First-principles data

Crystal	Symmetry	System	Functional	Remark	Mean atomic volume [A^3/atom]	measured
Al4 As1 N2 P1	No. 8	-	DFT (PBEsol)	-	15.4	-
In1 O4 W1	No. 65	+1% uniaxial strain along [010]	DFT (PBEsol)	-	12.2	-
Al1 Li1 Pd1 Zr1	No. 215	-	rMS-RPBEl	-	16.2	-
Ti4 W5	No. 139	-	EAM (force field)	-	16.6	-
Hf1 Nb1 S2 Te2	No. 156	-	r2SCAN+rVV10	-	24.7	-
Am1 As1	No. 166	-	r2SCAN meta-GGA	not the ground state	26.6	-
TaP (tantalum phosphide)	No. 109	-	HSE06 hybrid DFT	-	15.6	-
Au2 Cr1	No. 62	at 12 GPa	DFT (PBEsol)	-	15.0	-
As6 Mo1 Nb3	No. 8	at 3 GPa	PET-OMAD-S (machine-learned potential)	-	17.6	-
Fe1 Mn1 Zn2	No. 139	at 3 GPa	SevenNet-l3i5 (machine-learned potential)	-	12.8	-
C2 Ni1 O6 Pb1	No. 166	-	DFT (PBEsol)	-	11.3	-
Cs2 I6 Na1 V1	No. 164	-	DFT (PBEsol)	-	41.1	-
Au5 Pt1	No. 189	-1% uniaxial strain along [1-100]	PET-MAD-S 1.6 (machine-learned potential)	-	17.4	-
In1 N2 Ti3	No. 194	at 16 GPa	PET-OMAD-S (machine-learned potential)	-	11.4	-
monoclinic Pt₃Si	-	+0.75% biaxial strain in the (001) plane	DFT (PBEsol)	-	14.7	-
RbLaS2	P63/mmc	-	DFT (PBEsol)	-	29.7	RbLaS2 (R-3m): volume 30.54 Å³/atom (293 K, diffraction)